Relaxed structures from a DFT study of Ga on Ta's site in LiTaO3 (R3c)

They can include metastable forms and reference structures, such as a clean host or a free molecule. Learned potentials proposed many of the starting structures, and made any amorphous part.

A periodic cell (GaLi16O48Ta15, charge +2), relaxed in r2SCAN with forces of up to 0.42 eV/Å left:
80
Lattice="5.1374 -8.8982 0 -5.1374 -8.8982 0 -5.1374 -2.9661 -9.201" pbc="T T T"
Li -2.664 -16.33 -9.191
Li -7.709 -16.096 -9.129
Ta -2.769 -10.095 -8.724
Ta -5.151 -14.823 -8.494
Ta -7.645 -10.403 -8.535
Ta -5.275 -6.098 -8.529
Li -5.198 -17.784 -7.957
O -4.264 -19.461 -7.672
O -4.167 -16.186 -7.539
O -1.72 -15.13 -7.495
O -6.8 -15.04 -7.517
O -4.485 -13.303 -7.538
O -6.698 -11.716 -7.512
O -4.183 -10.57 -7.533
O -7.072 -8.893 -7.52
O -1.92 -8.897 -7.484
O -4.148 -7.235 -7.497
O -4.74 -4.455 -7.287
Li -2.677 -13.552 -6.806
Li -5.145 -8.889 -6.79
Li -2.675 -4.409 -6.779
O -0.655 -12.699 -6.531
Ta -2.666 -16.432 -6.168
Ta -5.126 -11.888 -6.214
Ta -2.514 -7.401 -6.161
Ga 0.52 -11.01 -5.974
O -3.384 -12.139 -5.331
O -3.618 -17.836 -5.238
O -3.237 -14.869 -5.204
O -0.866 -13.396 -5.243
O -6.092 -13.165 -5.186
O -5.703 -10.361 -5.212
O -3.576 -8.695 -5.206
O -6.144 -7.708 -5.191
O -3.174 -5.845 -5.222
O -3.322 -3.055 -5.177
O -0.935 -7.549 -5.117
O -0.793 -10.299 -5.02
Li -5.141 -14.801 -4.678
Li -2.634 -10.402 -4.682
Li -5.071 -6.084 -4.715
Li -7.543 -10.359 -4.398
Ta -2.604 -13.324 -3.906
Ta -5.115 -8.921 -3.889
Ta -2.63 -4.346 -3.926
Ta -0.095 -8.908 -3.847
O -1.55 -14.65 -2.984
O -4.238 -13.516 -2.963
O -1.62 -18.036 -2.899
O 0.925 -13.498 -2.884
O -1.956 -11.846 -2.886
O -4.118 -10.249 -2.925
O -4.511 -7.356 -2.935
O 0.68 -7.326 -2.901
O -1.62 -5.762 -2.929
Li -2.531 -16.327 -2.755
O 0.997 -10.13 -2.805
O -1.672 -9.045 -2.813
O -1.911 -2.903 -2.844
Li -5.152 -11.831 -2.321
Li -0.008 -11.8 -2.294
Li -2.654 -7.412 -2.291
Ta -0.131 -5.95 -1.762
Ta -0.007 -14.813 -1.65
Ta -2.595 -10.392 -1.572
Ta 2.575 -10.369 -1.53
O -0.722 -4.412 -0.652
O -0.65 -13.348 -0.564
O 1.555 -11.693 -0.598
O -0.94 -10.622 -0.617
O -3.213 -8.841 -0.625
O -0.967 -7.253 -0.629
O -3.516 -6.15 -0.637
O 1.586 -5.887 -0.631
O -1.005 -16.093 -0.528
O -3.641 -11.61 -0.508
O 1.994 -8.813 -0.5
O -0.952 -1.642 -0.488
Li 0.023 -8.951 -0.003
Li -5.062 -8.848 -0.002

A periodic cell (GaLi16O48Ta15, charge +4), relaxed in r2SCAN with forces of up to 0.24 eV/Å left:
80
Lattice="5.1374 -8.8982 0 -5.1374 -8.8982 0 -5.1374 -2.9661 -9.201" pbc="T T T"
Li -7.693 -16.109 -9.151
Li -5.137 -11.945 -9.183
Ta -2.802 -10.072 -8.736
Ta -7.643 -10.397 -8.568
Ta -5.276 -6.194 -8.605
Ta -5.155 -14.829 -8.506
Li -5.219 -17.755 -8.031
O -4.261 -19.43 -7.702
O -4.155 -16.159 -7.516
O -6.804 -15.052 -7.527
O -4.537 -13.287 -7.543
O -6.696 -11.677 -7.508
O -4.188 -10.552 -7.504
O -7.083 -8.864 -7.542
O -1.932 -8.885 -7.486
O -4.171 -7.261 -7.494
O -1.691 -15.059 -7.449
O -4.688 -4.446 -7.248
Li -2.816 -13.593 -6.787
Li -7.591 -13.347 -6.805
Li -5.151 -8.899 -6.784
O -0.289 -12.777 -6.305
Ta -2.612 -16.404 -6.19
Ta -5.114 -11.859 -6.219
Ta -2.522 -7.425 -6.187
Ga 0.799 -10.594 -5.92
O -0.809 -13.608 -5.427
O -3.364 -12.17 -5.339
O -3.201 -5.81 -5.277
O -3.571 -17.837 -5.225
O -3.197 -14.835 -5.185
O -6.121 -13.147 -5.211
O -5.717 -10.359 -5.191
O -3.577 -8.693 -5.193
O -6.14 -7.714 -5.174
O -3.342 -3.015 -5.167
O -0.958 -7.564 -5.112
O -0.73 -10.302 -5.015
Li -5.167 -14.814 -4.783
Li -2.588 -10.433 -4.735
Li -4.987 -6.204 -4.593
Li -7.489 -10.35 -4.288
Ta -5.099 -8.953 -3.876
Ta -2.634 -4.333 -3.942
Ta -2.72 -13.322 -3.816
Ta -0.159 -8.907 -3.799
O -1.599 -14.638 -2.974
O 0.865 -13.512 -2.973
O -4.537 -7.352 -2.951
O -1.598 -18.06 -2.859
Li -2.521 -16.349 -2.855
O -4.312 -13.455 -2.909
O -1.949 -11.844 -2.908
O -4.128 -10.274 -2.901
O 0.689 -7.296 -2.94
O -1.643 -5.756 -2.94
O 0.989 -10.081 -2.762
O -1.718 -9.039 -2.798
O -1.956 -2.907 -2.828
Li -0.01 -11.791 -2.326
Li -2.705 -7.392 -2.301
Li -0.07 -2.9 -2.33
Ta -0.152 -6.006 -1.784
Ta -0.046 -14.826 -1.664
Ta -2.615 -10.405 -1.557
Ta 2.561 -10.35 -1.491
O -0.977 -7.287 -0.654
O -3.531 -6.165 -0.685
O -0.641 -13.356 -0.563
O 1.553 -11.697 -0.591
O -0.959 -10.633 -0.621
O -3.231 -8.87 -0.596
O 1.543 -5.879 -0.637
O -0.804 -4.456 -0.64
O -1.03 -16.083 -0.529
O -3.659 -11.644 -0.506
O 1.982 -8.82 -0.45
O -0.943 -1.656 -0.444
Li 2.408 -13.392 -0.053
Li -5.095 -8.816 -0.029

A periodic cell (GaLi38O114Ta37, charge +4), relaxed in r2SCAN:
190
Lattice="7.706 10.3812 4.6005 12.8434 -1.483 -4.6005 -5.1374 11.8642 -4.6005" pbc="T T T"
O 8.589 11.693 -7.73
O 8.262 8.874 -7.304
Li 4.874 8.664 -6.797
Li 10.392 8.943 -6.763
O 7.537 9.454 -6.341
Ta 10.264 5.961 -6.225
Ta 2.583 10.357 -6.229
Ta 10.196 14.801 -6.243
Ga 8.537 11.649 -5.935
O 6.943 8.633 -5.518
O 9.624 7.529 -5.276
O 4.342 10.093 -5.347
O 9.301 13.313 -5.275
O 12.2 2.971 -5.167
O 9.243 4.665 -5.232
O 6.777 5.702 -5.226
O 11.896 5.715 -5.23
O 4.532 7.48 -5.221
O 1.612 9.075 -5.204
O 11.85 9.069 -5.233
O -0.912 10.165 -5.245
O 9.526 10.297 -5.203
O 1.972 11.901 -5.243
O 12.211 11.924 -5.227
O 4.153 13.501 -5.22
O 11.866 14.61 -5.238
O 9.61 16.292 -5.205
O 11.822 17.967 -5.231
O 11.846 0.211 -5.129
O 6.996 11.974 -5.066
O 6.784 14.698 -5.133
O 14.487 19.131 -5.107
Li 5.158 11.79 -4.688
Li 10.29 3.157 -4.584
Li 2.535 7.392 -4.579
Li 12.815 7.442 -4.571
Li 0.043 11.827 -4.6
Li 12.675 16.292 -4.616
Li 7.846 7.197 -4.467
Li 7.695 16.337 -4.52
Li 10.485 11.873 -4.292
Ta 10.089 0.28 -4.142
Ta 15.3 17.571 -4.068
Ta -2.479 13.335 -3.989
Ta 7.715 4.407 -3.871
Ta 12.813 4.493 -3.88
Ta 0.007 8.906 -3.892
Ta 10.266 8.948 -3.89
Ta 2.576 13.296 -3.915
Ta 12.799 13.418 -3.948
Ta 10.226 17.77 -3.905
Ta 5.002 8.914 -3.818
Ta 7.599 13.377 -3.8
Li 12.783 1.51 -3.464
O 6.138 7.621 -2.99
O 8.592 8.712 -2.981
O 5.768 10.435 -2.962
O 13.781 12.016 -2.953
O -1.942 14.863 -2.953
O 0.995 16.463 -2.952
O 10.882 19.325 -2.967
O 8.704 -0.21 -2.925
O 5.793 1.549 -2.925
O 10.93 1.495 -2.912
O 8.721 3.112 -2.928
O 13.818 3.112 -2.945
O 3.567 3.157 -2.912
O 11.18 4.234 -2.926
O 6.051 4.26 -2.916
O 3.212 6.024 -2.916
O 8.327 5.984 -2.938
O 13.481 5.99 -2.924
O 1.004 7.594 -2.904
O 11.266 7.603 -2.936
O -1.652 8.709 -2.934
O 13.744 8.708 -2.909
O 3.439 8.756 -2.88
O 0.635 10.449 -2.937
O 10.91 10.444 -2.875
O 16.041 10.451 -2.911
O -1.573 12.035 -2.93
O 3.56 11.998 -2.919
O 8.709 12.092 -2.853
O 0.93 13.143 -2.941
O 11.215 13.142 -2.905
O 16.284 13.168 -2.948
O 3.24 14.85 -2.927
O 8.378 14.923 -2.909
O 13.492 14.905 -2.945
O 6.128 16.487 -2.909
O 11.289 16.498 -2.932
O 16.385 16.473 -2.949
O 3.462 17.589 -2.932
O 8.602 17.605 -2.929
O 13.75 17.638 -2.911
O 6.023 13.2 -2.822
Li 10.249 5.934 -2.265
Li -0.027 5.971 -2.311
Li 5.138 5.964 -2.29
Li 15.413 5.97 -2.274
Li 7.685 10.416 -2.329
Li 12.777 10.355 -2.254
Li -0.028 14.82 -2.334
Li 10.264 14.851 -2.281
Li 7.683 19.278 -2.284
Li 7.712 1.491 -2.247
Li 2.506 10.412 -2.203
Li 15.42 14.846 -2.225
Li 5.154 14.861 -2.228
Ta 0.004 2.996 -1.668
Ta 15.239 11.906 -1.698
Ta 2.586 16.208 -1.689
Ta 10.333 2.942 -1.553
Ta 5.165 3.002 -1.6
Ta 7.689 7.426 -1.596
Ta 12.812 7.426 -1.579
Ta 17.996 7.413 -1.56
Ta 5.098 11.848 -1.563
Ta 0.014 11.88 -1.589
Ta 7.709 16.312 -1.576
Ta 12.858 16.279 -1.574
Ta 5.152 20.749 -1.607
Ta 2.521 7.395 -1.534
Ta 10.251 11.892 -1.53
O 1.943 0.057 -0.675
O 4.162 1.628 -0.666
O 1.621 2.775 -0.652
O 17.017 11.865 -0.673
O 1.8 17.783 -0.663
O 6.794 2.753 -0.625
O 4.486 4.5 -0.611
O 9.618 4.487 -0.635
O 1.546 6.073 -0.609
O 6.666 6.125 -0.642
O 11.806 6.104 -0.628
O 4.188 7.222 -0.594
O 9.322 7.217 -0.634
O 14.473 7.174 -0.646
O 1.909 8.941 -0.585
O 7.042 8.95 -0.628
O 12.212 8.957 -0.61
O 4.124 10.529 -0.59
O 9.274 10.541 -0.597
O 14.433 10.551 -0.621
O 6.756 11.643 -0.619
O 1.653 11.653 -0.627
O 11.926 11.671 -0.597
O 4.465 13.379 -0.597
O 9.621 13.415 -0.573
O 14.728 13.413 -0.637
O 1.554 14.989 -0.641
O 6.671 15.014 -0.617
O 11.824 15.004 -0.614
O 4.189 16.122 -0.634
O 9.351 16.122 -0.603
O 7.08 17.863 -0.62
O 17.401 8.977 -0.544
O 4.089 19.496 -0.545
Li 7.69 4.465 -0.079
Li 2.564 4.437 -0.021
Li 10.278 8.89 0.021
Li 15.388 8.855 0.008
Li 2.558 13.341 -0.041
Li 7.669 13.351 -0.05
Li 12.812 13.357 0.048
Li 5.172 17.801 -0.003
Li 5.123 8.899 0.053
Ta 5.108 5.932 0.718
Ta 10.261 5.902 0.7
Ta 2.54 10.383 0.746
Ta 7.7 10.366 0.7
Ta 12.851 10.404 0.719
Ta 5.096 14.847 0.709
Ta 10.276 14.862 0.733
O 3.47 5.697 1.698
O 10.882 7.448 1.684
O 5.767 7.462 1.713
O 3.573 9.108 1.743
O 8.701 9.053 1.675
O 13.887 9.08 1.682
O 6.065 10.158 1.701
O 11.21 10.159 1.678
O 8.321 11.912 1.673
O 6.107 13.52 1.675
O 8.603 14.67 1.689
O 5.754 16.379 1.675
Li 5.126 11.849 2.015
Li 7.716 7.412 2.07
Li 10.276 11.86 2.246
Li 7.795 10.475 4.474

A periodic cell (GaLi16O48Ta15, charge +3, atomic moments summing to 0.9 μB), relaxed in r2SCAN with forces of up to 0.32 eV/Å left:
80
Lattice="5.1374 -8.8982 0 -5.1374 -8.8982 0 -5.1374 -2.9661 -9.201" pbc="T T T"
Li -5.137 -11.904 -9.157
Li -2.581 -16.304 -9.142
Li -2.581 -7.409 -9.134
Ta -5.162 -14.849 -8.52
Ta -7.711 -10.374 -8.497
Ta -2.613 -10.4 -8.498
Ta -5.135 -5.906 -8.456
O -4.245 -19.23 -7.598
O -1.622 -15.004 -7.461
O -4.607 -13.319 -7.467
O -1.775 -11.816 -7.521
O -4.275 -10.61 -7.515
O -1.923 -8.934 -7.468
O -7.064 -8.819 -7.514
O -4.122 -7.259 -7.49
O -4.128 -16.065 -7.43
O -6.744 -15.109 -7.446
O -6.813 -11.69 -7.438
O -4.442 -4.457 -7.4
Ga -0.039 -11.749 -7.065
Li -2.724 -13.414 -6.963
Li -5.149 -8.899 -6.95
Li -5.129 -17.648 -6.924
Li -2.531 -4.541 -6.907
Ta -2.504 -16.333 -6.189
Ta -5.179 -11.826 -6.196
Ta -2.62 -7.492 -6.182
Li -5.147 -14.85 -5.576
O -0.542 -10.933 -5.253
O -3.578 -17.606 -5.173
O -3.116 -14.708 -5.231
O -6.243 -13.171 -5.225
O -3.536 -12.118 -5.182
O -5.842 -10.339 -5.191
O -3.566 -8.821 -5.192
O -0.905 -7.754 -5.24
O -6.029 -7.616 -5.186
O -3.174 -5.947 -5.158
O 1.395 -12.02 -5.105
O 0.202 -11.821 -4.509
Li -2.585 -10.472 -4.502
Li 2.585 -10.285 -4.461
Li -5.025 -6.096 -4.393
Ta -5.139 -8.941 -3.912
Ta -2.833 -13.382 -3.762
Ta 0.081 -8.695 -3.78
Ta -2.461 -4.616 -3.783
O -1.563 -14.588 -2.983
O -1.976 -11.843 -2.96
O -1.594 -9.156 -2.964
O -1.608 -18.04 -2.857
O 0.938 -13.625 -2.939
O 1.015 -10.163 -2.919
O -4.545 -7.424 -2.86
O -1.984 -2.968 -2.916
O -4.359 -13.477 -2.77
O -4.159 -10.211 -2.844
O 0.737 -7.296 -2.802
O -1.576 -5.894 -2.791
Li -2.471 -16.307 -2.25
Li -0.022 -11.89 -2.28
Li -2.621 -7.507 -2.255
Li -0.084 -2.892 -2.19
Ta 0.005 -14.81 -1.571
Ta -2.546 -10.411 -1.591
Ta 2.522 -10.407 -1.569
Ta -0.038 -5.928 -1.428
Li -5.146 -8.899 -1.013
O -1.054 -16.149 -0.653
O -3.184 -8.839 -0.651
O -0.681 -13.3 -0.609
O -3.559 -11.681 -0.564
O 1.552 -11.736 -0.599
O -0.911 -10.596 -0.617
O 1.89 -8.87 -0.617
O -3.486 -6.112 -0.638
O -0.93 -1.717 -0.614
O -0.977 -7.301 -0.54
O 1.634 -6.1 -0.548
O -0.678 -4.409 -0.513

A periodic cell (GaLi38O114Ta37, charge +3, atomic moments summing to 0.9 μB), relaxed in r2SCAN:
190
Lattice="7.706 10.3812 4.6005 12.8434 -1.483 -4.6005 -5.1374 11.8642 -4.6005" pbc="T T T"
O 5.929 10.432 -7.584
O 8.637 11.929 -7.617
O 8.396 8.883 -7.435
Ga 7.672 10.507 -7.179
Li 5.005 8.84 -6.992
Li 10.296 8.845 -6.925
Li 7.705 13.476 -6.943
Ta 10.262 5.933 -6.169
Ta 2.565 10.364 -6.176
Ta 10.303 14.812 -6.186
O 7.157 11.28 -5.325
O 6.796 14.46 -5.262
O 12.177 3.005 -5.183
O 9.281 4.604 -5.194
O 6.815 5.72 -5.198
O 11.916 5.738 -5.187
O 4.622 7.546 -5.222
O 9.615 7.476 -5.188
O 1.576 9.059 -5.174
O 11.709 9.118 -5.226
O 4.27 10.133 -5.226
O -0.916 10.181 -5.192
O 1.933 11.89 -5.198
O 12.18 11.945 -5.204
O 4.127 13.45 -5.188
O 9.251 13.481 -5.206
O 11.92 14.643 -5.186
O 9.628 16.344 -5.204
O 11.828 17.948 -5.187
O 9.137 10.259 -5.123
Li 10.261 2.944 -4.6
Li 2.503 7.366 -4.584
Li 12.859 7.424 -4.572
O 7.907 10.411 -4.566
Li 0.022 11.85 -4.591
Li 12.841 16.332 -4.565
Li 5.073 11.806 -4.483
Li 7.82 7.221 -4.389
Li 10.339 11.997 -4.447
Ta 10.197 0.006 -3.933
Ta 7.706 4.411 -3.879
Ta 12.809 4.456 -3.875
Ta 2.544 13.345 -3.864
Ta -2.522 13.382 -3.938
Ta 12.861 13.369 -3.866
Ta 15.412 17.786 -3.895
Ta 10.339 8.787 -3.788
Ta 0.004 8.91 -3.837
Ta 4.936 8.897 -3.766
Ta 7.79 13.51 -3.789
Ta 10.226 17.748 -3.84
O 6.171 7.643 -3.002
O 5.775 10.414 -2.955
O 6.096 13.088 -2.984
O 8.584 -0.208 -2.926
O 5.777 1.534 -2.919
O 10.914 1.467 -2.906
O 3.588 3.15 -2.919
O 8.719 3.084 -2.911
O 13.83 3.174 -2.85
O 6.066 4.244 -2.909
O 3.208 6.028 -2.921
O 8.338 5.958 -2.909
O 11.278 7.495 -2.871
O 0.982 7.569 -2.88
O -1.649 8.689 -2.884
O 8.64 8.665 -2.909
O 13.733 8.665 -2.918
O 0.605 10.445 -2.88
O 10.883 10.416 -2.931
O 16.03 10.425 -2.927
O -1.634 12.044 -2.891
O 3.56 12.015 -2.907
O 13.833 12.022 -2.914
O 8.714 12.067 -2.914
O 0.887 13.138 -2.91
O 11.204 13.139 -2.907
O 16.325 13.126 -2.926
O -1.898 14.911 -2.935
O 3.201 14.86 -2.899
O 13.505 14.893 -2.893
O 6.124 16.446 -2.859
O 1.005 16.481 -2.918
O 11.284 16.489 -2.87
O 16.417 16.478 -2.906
O 3.491 17.572 -2.924
O 13.769 17.605 -2.914
O 10.873 19.317 -2.912
O 11.229 4.214 -2.827
O 13.478 5.939 -2.85
O 3.384 8.755 -2.837
O 8.432 14.903 -2.82
O 8.623 17.624 -2.835
Li 7.657 1.445 -2.25
Li -0.035 5.924 -2.3
Li 5.14 5.947 -2.267
Li 15.435 14.814 -2.276
Li 0.025 14.856 -2.261
Li 10.257 5.869 -2.183
Li 15.416 5.913 -2.249
Li 2.485 10.448 -2.176
Li 7.693 10.376 -2.241
Li 12.833 10.382 -2.249
Li 5.131 14.807 -2.246
Li 10.345 14.851 -2.172
Li 7.699 19.306 -2.24
Ta 10.219 2.893 -1.575
Ta -0.001 2.978 -1.564
Ta 5.146 2.989 -1.583
Ta 7.71 7.402 -1.557
Ta 17.944 7.389 -1.56
Ta -0.043 11.906 -1.573
Ta 5.125 11.866 -1.582
Ta 10.277 11.868 -1.558
Ta 15.382 11.853 -1.593
Ta 2.582 16.318 -1.574
Ta 12.887 16.316 -1.569
Ta 5.159 20.757 -1.567
Ta 2.515 7.361 -1.511
Ta 12.884 7.421 -1.527
Ta 7.672 16.374 -1.533
Li 12.821 4.415 -0.832
O 1.686 2.796 -0.678
O 17.283 8.951 -0.665
O 1.916 0.054 -0.621
O 4.155 1.634 -0.634
O 6.794 2.747 -0.617
O 9.667 4.441 -0.591
O 4.489 4.497 -0.61
O 1.558 6.037 -0.579
O 6.671 6.095 -0.642
O 11.84 6.084 -0.604
O 4.196 7.211 -0.616
O 9.338 7.175 -0.603
O 14.505 7.205 -0.587
O 1.893 8.921 -0.583
O 7.04 8.937 -0.622
O 12.19 8.936 -0.601
O 9.271 10.528 -0.624
O 14.399 10.53 -0.617
O 19.542 10.533 -0.625
O 4.117 10.551 -0.614
O 1.59 11.632 -0.607
O 11.921 11.645 -0.618
O 6.784 11.655 -0.635
O 17.048 11.666 -0.64
O 4.511 13.399 -0.641
O 9.651 13.397 -0.591
O 14.762 13.39 -0.615
O 1.555 14.998 -0.615
O 6.7 15 -0.601
O 11.839 15.045 -0.6
O 4.208 16.111 -0.599
O 9.332 16.116 -0.581
O 1.924 17.851 -0.612
O 7.03 17.87 -0.572
O 4.139 19.448 -0.6
O 1.641 20.563 -0.618
Li 2.587 4.438 0.046
Li 2.568 13.346 0.026
Li 12.822 13.35 0.041
Li 7.693 13.371 0.047
Li 7.708 4.45 0.056
Li 5.116 8.883 0.069
Li 10.282 8.882 0.063
Li 15.401 8.874 0.062
Li 5.12 17.805 0.063
Ta 5.133 5.93 0.734
Ta 2.555 10.368 0.733
Ta 7.694 10.377 0.678
Ta 12.847 10.382 0.739
Ta 5.14 14.834 0.736
Ta 10.262 14.849 0.744
Ta 10.304 5.895 0.752
O 3.486 5.726 1.702
O 5.769 7.468 1.68
O 10.906 7.455 1.692
O 3.567 9.047 1.677
O 8.682 9.095 1.735
O 13.839 9.058 1.717
O 6.096 10.174 1.729
O 11.195 10.167 1.686
O 8.322 11.874 1.725
O 6.145 13.513 1.683
O 8.616 14.63 1.688
O 5.769 16.362 1.711
Li 7.699 7.412 2.316
Li 5.132 11.859 2.302
Li 10.272 11.876 2.291
Li 7.697 10.374 3.512

A periodic cell (GaLi16O48Ta15, charge +2), relaxed in r2SCAN with forces of up to 0.33 eV/Å left:
80
Lattice="5.1374 -8.8982 0 -5.1374 -8.8982 0 -5.1374 -2.9661 -9.201" pbc="T T T"
Li -2.549 -16.307 -9.154
Li -5.125 -11.886 -9.166
Li -2.602 -7.454 -9.135
Ta -5.162 -14.849 -8.521
Ta -7.734 -10.378 -8.496
Ta -2.54 -10.45 -8.462
Ta -5.12 -5.886 -8.462
O -4.249 -19.245 -7.584
O -1.615 -15.004 -7.483
O -4.587 -13.32 -7.469
O -4.242 -10.623 -7.509
O -1.926 -8.916 -7.495
O -7.052 -8.819 -7.528
O -4.119 -7.272 -7.507
O -4.128 -16.071 -7.434
O -6.739 -15.095 -7.438
O -1.65 -11.785 -7.432
O -6.805 -11.683 -7.447
O -4.437 -4.437 -7.445
Li -2.678 -13.391 -6.983
Li -5.135 -8.903 -6.982
Li -5.14 -17.655 -6.931
Li -2.543 -4.534 -6.897
Ga 0.078 -11.74 -6.784
Ta -2.499 -16.337 -6.193
Ta -5.174 -11.823 -6.197
Ta -2.628 -7.491 -6.189
Li -5.153 -14.864 -5.548
O -3.094 -14.689 -5.256
O -0.912 -7.778 -5.264
O -3.549 -17.584 -5.172
O -6.252 -13.168 -5.249
O -3.532 -12.106 -5.183
O -5.849 -10.342 -5.191
O -3.572 -8.819 -5.194
O -6.019 -7.61 -5.193
O -3.188 -5.948 -5.178
O 1.34 -11.995 -5.141
O -0.552 -10.648 -5.117
O -0.022 -11.9 -4.531
Li -2.551 -10.456 -4.534
Li 2.503 -10.371 -4.511
Li -5.026 -6.085 -4.4
Ta -5.157 -8.943 -3.895
Ta -2.825 -13.38 -3.77
Ta 0.057 -8.778 -3.818
Ta -2.495 -4.575 -3.818
O -1.568 -14.595 -2.979
O 0.918 -13.62 -2.946
O -1.999 -11.834 -2.946
O 1.032 -10.175 -2.899
O -1.613 -9.135 -2.928
O -4.542 -7.413 -2.872
O -1.969 -2.962 -2.922
O -1.615 -18.022 -2.842
O -4.347 -13.496 -2.799
O -4.167 -10.208 -2.842
O 0.7 -7.341 -2.837
O -1.601 -5.847 -2.818
Li -0.01 -11.868 -2.411
Li -2.608 -7.482 -2.262
Li 2.617 -7.407 -2.226
Li -0.084 -2.917 -2.178
Ta -0.004 -14.809 -1.574
Ta -2.553 -10.407 -1.584
Ta 2.532 -10.42 -1.575
Ta -0.021 -5.958 -1.462
Li -5.147 -8.91 -0.905
O -1.048 -16.157 -0.654
O -0.688 -13.313 -0.596
O -3.548 -11.701 -0.575
O 1.558 -11.749 -0.598
O -0.911 -10.588 -0.61
O 1.92 -8.902 -0.57
O -3.198 -8.841 -0.639
O -0.995 -7.305 -0.558
O 1.632 -6.158 -0.556
O -3.492 -6.11 -0.639
O -0.917 -1.734 -0.632
O -0.654 -4.426 -0.538

A periodic cell (GaLi16O48Ta15, charge +2, atomic moments summing to 1.7 μB), relaxed in r2SCAN with forces of up to 0.16 eV/Å left:
80
Lattice="5.1374 -8.8982 0 -5.1374 -8.8982 0 -5.1374 -2.9661 -9.201" pbc="T T T"
Li -2.576 -16.317 -9.166
Li -5.106 -11.869 -9.134
Li -2.596 -7.476 -9.145
Ta -5.156 -14.846 -8.519
Ta -7.723 -10.369 -8.491
Ta -5.122 -5.964 -8.49
Ta -2.475 -10.481 -8.429
O -4.204 -19.291 -7.503
O -1.601 -14.996 -7.456
O -4.552 -13.337 -7.454
O -1.493 -11.788 -7.461
O -6.749 -11.678 -7.471
O -4.179 -10.651 -7.487
O -1.893 -8.933 -7.467
O -7.047 -8.818 -7.515
O -4.106 -7.316 -7.521
O -4.317 -4.554 -7.532
O -4.118 -16.083 -7.439
O -6.723 -15.108 -7.43
Li -2.632 -13.361 -6.994
Li -5.111 -8.937 -6.955
Li -5.119 -17.7 -6.89
Li -7.613 -13.442 -6.877
Ga 0.293 -11.917 -6.758
Ta -2.509 -16.326 -6.198
Ta -5.161 -11.828 -6.196
Ta -2.621 -7.501 -6.18
Li -5.148 -14.859 -5.551
O -3.524 -3.175 -5.289
O -3.583 -17.593 -5.182
O -3.1 -14.699 -5.233
O -6.197 -13.191 -5.243
O -3.524 -12.101 -5.158
O -5.825 -10.342 -5.186
O -3.598 -8.797 -5.187
O -0.914 -7.731 -5.214
O -6.04 -7.606 -5.176
O -3.184 -5.971 -5.172
O -0.936 -10.436 -5.053
O -0.618 -11.707 -4.939
Li 2.479 -10.424 -4.595
Li -2.805 -10.415 -4.426
Li -5.011 -6.096 -4.404
Ta -5.189 -8.917 -3.88
Ta -2.518 -4.534 -3.863
Ta -2.813 -13.368 -3.765
Ta 0.076 -8.722 -3.788
O -1.565 -14.593 -2.974
O 0.887 -13.571 -2.982
O 1 -10.21 -2.951
O -2.002 -11.844 -2.874
O -4.151 -10.184 -2.853
O -1.585 -9.117 -2.879
O -4.533 -7.387 -2.881
O -1.961 -2.947 -2.932
O -1.632 -18.002 -2.828
O -4.33 -13.493 -2.779
O 0.743 -7.318 -2.812
O -1.601 -5.808 -2.826
Li -0.019 -11.869 -2.504
Li -2.605 -7.444 -2.275
Li 2.633 -7.384 -2.169
Li -0.075 -2.899 -2.208
Ta 0.004 -14.786 -1.588
Ta -2.548 -10.399 -1.551
Ta 2.522 -10.434 -1.59
Ta -0.021 -5.96 -1.454
Li -5.168 -8.922 -0.801
O -1.036 -16.138 -0.66
O -0.688 -13.312 -0.59
O 1.552 -11.752 -0.604
O -3.561 -11.726 -0.609
O -0.926 -10.566 -0.558
O 1.948 -8.916 -0.557
O -3.219 -8.839 -0.609
O -1 -7.307 -0.568
O -3.503 -6.111 -0.622
O -0.934 -1.763 -0.642
O 1.625 -6.18 -0.534
O -0.683 -4.446 -0.533
